First-principles data

According to hybrid DFT (HSE06), ZnSi(BO3)2 (R-3) has a static dielectric constant ε$_{0}$ of 9.8.
At the DFT (r2SCAN) level, copper(I) tetrabromoaluminate (No. 112) shows a static dielectric constant ε$_{0}$ of 4.9.
According to DFT (r2SCAN), F1 Ge1 N1 (No. 198) has a static dielectric constant ε$_{0}$ of 8.6.
At the DFT (r2SCAN) level, ordered K$_{0.5}$Na$_{0.5}$N$_{3}$ (No. 67) shows a static dielectric constant ε$_{0}$ of 7.3.
According to r²SCAN+rVV10, BaThO3 (Imma) has a static dielectric constant ε$_{0}$ of 25.1.
According to r²SCAN+rVV10, barium antimonate (No. 162) has a static dielectric constant ε$_{0}$ of 9.1.
According to DFT (r2SCAN), cadmium aluminate (No. 82) has a static dielectric constant ε$_{0}$ of 6.5.
According to hybrid DFT (HSE06), KF3 (R-3m) has a static dielectric constant ε$_{0}$ of 15.4.
According to DFT (r2SCAN), Bi1 Mg2 O6 V1 (No. 63) has a static dielectric constant ε$_{0}$ of 12.9.
At the DFT (r2SCAN) level, 2H-copper aluminum oxide (No. 194) shows a static dielectric constant ε$_{0}$ of 9.0. Experimentally, CuAlO2 (R-3m) has a static permittivity of 9.3 (single crystal, in the basal plane, infrared reflectance and fringe fit).
According to hybrid DFT (HSE06), bismuth orthoborate (No. 14) has a static dielectric constant ε$_{0}$ of 15.4.
At the DFT (r2SCAN) level, NaOH·H$_{2}$O (No. 33) shows a static dielectric constant ε$_{0}$ of 9.8.
At the DFT (r2SCAN) level, N3 Na1 Zr2 (No. 164) shows a static dielectric constant ε$_{0}$ of 36.8.
According to DFT (r2SCAN), Fr1 O12 Te2 V3 (No. 173) has a static dielectric constant ε$_{0}$ of 12.3.
According to r²SCAN+rVV10, Cs1 H3 Se10 Si4 (No. 146) has a static dielectric constant ε$_{0}$ of 6.6.
At the DFT (r2SCAN) level, Ca1 Se2 Sn1 (No. 166) shows a static dielectric constant ε$_{0}$ of 52.2.